1. rhombohedral ordered Hg0.5Zn0.5S (space group R3m, #160): Stillinger-Weber (force field) lowest ω_opt(Γ) (< 0 if imaginary) 74.72 cm⁻¹
2. tetragonal Cu2PbGeS4 (space group I-4, #82): LAK electron effective mass 0.52 m_e
3. rhombohedral HfTi2Nb2N5 (space group R-3m, #166): DFT (PBEsol) unit-cell parameter a 3.063 Å, c lattice constant 37.68 Å, mass density 8.623 g cm⁻³, mean nearest-neighbour distance 2.150 Å, shortest bond length from Hf to its first coordination sphere 2.208 Å, first-shell Hf bond distance (max.) 2.208 Å
4. ScIn3O6 (space group R3), -3% uniaxial strain along [0001], other dimensions held: DFT (PBEsol) (remark: doubtful) strain energy 8.330 meV/atom
5. Sn3S5Se (space group P3m1), -1.5% biaxial strain in the (0001) plane: DFT (PBEsol) electron effective mass 0.35 m_e
6. orthorhombic silicon diselenide (space group Ibam, #72): r²SCAN+D3(BJ) volume per atom 28 A^3/atom [expt.: volume 28.28 Å³/atom (diffraction)]
7. tetragonal GaPSe4 (space group I-4, #82), (001) plane strained biaxially by -1.2%: PET-OMat-S (machine-learned potential) strain energy 0.305 meV/atom, mean in-plane stress σ∥ (positive = tensile) -0.146 GPa
8. rhombohedral BaAu4Sb2 (space group R-3m, #166): DFT (PBE) mass density 10.91 g cm⁻³, mean nearest-neighbour distance 2.887 Å, unit-cell parameter a 4.789 Å, c lattice constant 26.87 Å, average distance from the Sb site to its 4 nearest neighbors 2.764 Å
9. AuCuF2 (space group R3m), at 1.5 GPa: DFT (PBE) magnetic moment per atom 0.1 μB per atom
10. tetragonal ordered Sc0.5In0.5N (space group P4/mmm, #123), +2.25% shear deformation between [100] and [001]: MACE-MPA-0 (machine-learned potential) lowest ω_opt(Γ) (< 0 if imaginary) 145.3 cm⁻¹
11. rhombohedral CrGaO3 (space group R32, #155), (0001) plane strained biaxially by +0.75%: DFT (PBEsol) largest on-site spin moment 2.648 Bohr magnetons, strain energy 1.176 meV/atom, mean in-plane stress σ∥ (positive = tensile) 2.867 GPa
12. cubic potassium hexabromostannate (space group Fm-3m, #225), (110) plane strained biaxially by -0.5%: PET-MAD-S 1.6 (machine-learned potential) (remark: without LO-TO splitting) ω_max(Γ) 218 cm⁻¹
13. orthorhombic Hf2Ni2GeSi (space group Pmn21, #31): DFT-LDA formation energy per atom -0.9 eV/atom
14. trigonal NbSTe (space group P-3m1, #164): SevenNet-0 (machine-learned potential) (remark: doubtful: it includes the strain energy of another functional's geometry) formation energy per atom -0.7 eV/atom
15. tetragonal Rb6BiAs (space group P4/mmm, #123), external pressure of 6 GPa: PBE+D3 volume per atom 32 A^3/atom
16. ZrTiSnSe6, sheet: DFT (PBEsol) unit-cell parameter a 3.691 Å, length of lattice vector b 19.35 Å, mean nearest-neighbour distance 2.589 Å, vertical height h between the lowest and highest atoms 3.358 Å
17. triclinic Li2Ag3MnF8 (space group P1, #1): r2SCAN meta-GGA calculated lowest unoccupied minus highest occupied band energy on the Brillouin-zone sampling grid (can exceed the band gap, 0 if smaller than 0.1 eV) 0.93 eV
18. MnBi2Te4, two-dimensional (2D) nanosheet, both in-plane lattice constants changed by +3%: DFT (PBE) mean nearest-neighbour distance 3.034 Å, vertical height h between the lowest and highest atoms 10.56 Å, shortest bond length from Mn to its first coordination sphere 2.976 Å, first-shell Mn bond distance (max.) 2.976 Å
19. Mo3C2 (space group P63/mmc): SCAN calculated bandgap energy 0.0 eV [expt.: band gap 0 eV (complex hexagonal, a metal, no gap)]
20. PbCdS2 (space group Cm): DFT (PBE) unit-cell parameter a 21.11 Å, length of lattice vector b 4.069 Å, c lattice constant 7.048 Å, mass density 6.695 g cm⁻³, mean nearest-neighbour distance 2.807 Å, β (conventional cell) 109.4 degrees
21. rhombohedral Hf2W2C3 (space group R-3m, #166), under uniaxial strain of +1.5% in the [0001] direction: DFT (PBE) volume per atom 13 A^3/atom
22. MgCdSnGeO6 (space group R3), +1.5% biaxial strain in the (0001) plane: GLLB-SC orientationally averaged effective hole mass (harmonic average) 2.214 m_e
23. rhombohedral Fe3Pd (space group R-3m, #166): DFT-LDA DOS within ~0.2 eV of EF 0.972 states/eV per atom, average Fermi velocity 3.232 10⁵ m/s, spin polarisation near the Fermi level -40.00 %, largest on-site spin moment 2.561 Bohr magnetons
24. trigonal HfSiC2 (space group P3m1, #156): WC (remark: doubtful: it includes the strain energy of another functional's geometry) formation energy per atom 0.0 eV/atom
25. tetragonal Pt2Bi (space group P4/nmm, #129), (100) plane strained biaxially by +1%: r²SCAN+rVV10 DOS within ~0.2 eV of EF 0.459 states/eV per atom
26. rhombohedral AgCu7O4 (space group R-3m, #166): DFT (PBE) electron effective mass 1.00 m_e
27. monoclinic ordered Hf0.75Zr0.25Se2 (space group C2/m, #12), ordered, space group P-3m1: r²SCAN+D3(BJ) volume per atom 25 A^3/atom
28. 2H-SiC (space group P63mc), started as wurtzite: WC volume per atom 10 A^3/atom [expt.: volume 10.34 Å³/atom (diffraction)]
29. half-Heusler MgPtSb (space group F-43m): DFT-LDA volume per atom 20 A^3/atom
30. triclinic aluminum tantalate (space group P1, #1): SevenNet-l3i5 (machine-learned potential) relative energy E_rel (reference: Cmc21 ordering) -122.7 meV/atom
31. Sn2ZrPtS4Se4, two-dimensional (2D) nanosheet, +0.75% in-plane uniaxial strain perpendicular to the shortest lattice vector: PBE0@PBE CBM depth below vacuum 5.0 eV
32. monoclinic CdCo2O3 (space group C2/m, #12), (001) plane strained biaxially by +1%: PET-OMat-S (machine-learned potential) (remark: doubtful) strain energy 1.552 meV/atom, mean in-plane stress σ∥ (positive = tensile) 2.296 GPa